DFT results

Formula	Symmetry	Functional	Shear modulus [GPa]	Young's modulus E [GPa]	expt.
MgCdSe2	Pmn21	r2SCAN+rVV10	16	43	-
NaTl3F6	Fm-3m	DFT-r2SCAN	18	48	-
Ba₃Pd₇C₂	R3̄m, rhombohedral	DFT-r2SCAN	33	87	-
AgGaAl₄S₈	P4̄2m, tetragonal	DFT-r2SCAN	22	57.2	-
Tb₃Rh₂Cd₃	P6̄2m, hexagonal	DFT-r2SCAN	28	75	-
TaTc	Pm3̄m, cubic	DFT-r2SCAN	142	364	-
Sr₂BN₂Cl	Pnma, orthorhombic	DFT-r2SCAN	20	53	-
La3Co2Ga3	C2/m	DFT-r2SCAN	32	82	-
Li6ZnCl8	Fm-3m	DFT-r2SCAN	20	49	-
SrMn4O8	C2/m	DFT-r2SCAN	44	113	-
antiperovskite Sr₃PN	Pm3̄m, cubic	DFT-r2SCAN	43	102	-
NaAlSe2	I4/mcm	DFT-r2SCAN	12	32	-
KBPO₄F	Cc, monoclinic	DFT-r2SCAN	29	71	-
CaFeAl4	Pmma	DFT-r2SCAN	57	136	-
La2SnTe	C2/c	r2SCAN+rVV10	29	74	-
strontium arsenate	R3̄m, rhombohedral	r2SCAN+rVV10	48	124	-
hexagonal potassium antimonide	-	DFT-r2SCAN	7	18	-
ordered TlTe₀.₅S₁.₅	Pnma, orthorhombic	r2SCAN+rVV10	9	25	-
Fe3Si	Fm-3m	DFT-r2SCAN	50	137	shear modulus = 88 GPa (experimental value quoted from Rausch and Kayser), Young's modulus = 203.07 GPa
CrMnB₃	Cmcm, orthorhombic	DFT-r2SCAN	202	470	-
Ta₃S₂	I4/mmm, tetragonal	r2SCAN+rVV10	64	151	-
RbYTe₂	P6₃/mmc, hexagonal	DFT-r2SCAN	18	45	-
MnPd₄	I4/m, tetragonal	DFT-r2SCAN	54	146	-
BaAl₄S₇	Pmn2₁, orthorhombic	r2SCAN+rVV10	23	57	-
strontium hexafluorosilicate	Fm3̄m, cubic	DFT-r2SCAN	22	59	-
Ga₄GeSb₂Se	I4̄2m, tetragonal	DFT-r2SCAN	34	85	-
Mn₃Ni	P6₃/mmc, hexagonal	DFT-r2SCAN	65	163	-
cubic vacancy-ordered double perovskite rubidium hexaiodostannate	-	r2SCAN+rVV10	7	18	-
TiZn₂ Laves phase	-	DFT-r2SCAN	79	194	-
CuCd₂InSe₄	I4̄2m, tetragonal	DFT-r2SCAN	19	50	-
Mg₂Ni₂H₅	P4/mmm, tetragonal	DFT-r2SCAN	38	102	-
Li₂ThN₂	P3̄m1, trigonal	DFT-r2SCAN	65	165	-